Calculated properties

According to r2SCAN, MnAs (P63/mmc) has a net spin moment of 1.98 Bohr magnetons per atom. Experimentally, MnAs (hexagonal NiAs-type, P63/mmc) has a saturation moment per atom of 1.7 μB (single crystal, 0 K, magnetization).
At the r2SCAN level, AlB4O6N (F-43m) shows a net spin moment of 0.00 Bohr magnetons per atom.
According to r2SCAN, Au2BaGeS4 (#20) has a net spin moment of 0.00 Bohr magnetons per atom.
At the r2SCAN level, Sr2Ca2Fe6Ru2GeSi7 (P4mm) (remark: the magnetic order is undecided) shows a net spin moment of 0.00 Bohr magnetons per atom.
According to r2SCAN, TiCr2Ir3 (P4/mmm) has a net spin moment of 0.57 Bohr magnetons per atom.
At the r²SCAN+rVV10 level, FeNaSe2 (#15) shows a net spin moment of 0.00 Bohr magnetons per atom.
According to r2SCAN, BaMoS3 (#11) has a net spin moment of 0.00 Bohr magnetons per atom.
According to r2SCAN, Zn3Be3Se4S2 (I-42d) has a net spin moment of 0.00 Bohr magnetons per atom.
According to r²SCAN+rVV10, AgInTe4Zr (#62) has a net spin moment of 0.00 Bohr magnetons per atom.
According to r2SCAN, LaFe2Ga6 (P4/mmm) has a net spin moment of 0.00 Bohr magnetons per atom.
At the r2SCAN level, F3Ir2O2 (#44) (remark: the magnetic order is undecided) shows a net spin moment of 0.14 Bohr magnetons per atom.
According to r2SCAN, H6SrTa2 (#9) has a net spin moment of 0.00 Bohr magnetons per atom.
According to r2SCAN, Sc2Sn (I4/mmm) has a net spin moment of 0.22 Bohr magnetons per atom.
At the r2SCAN level, LiMo2N4V (#58) shows a net spin moment of 0.00 Bohr magnetons per atom.
According to r2SCAN, O5PtY2 (#15) has a net spin moment of 0.00 Bohr magnetons per atom.
At the r2SCAN level, GaOSc (#147) shows a net spin moment of 0.00 Bohr magnetons per atom.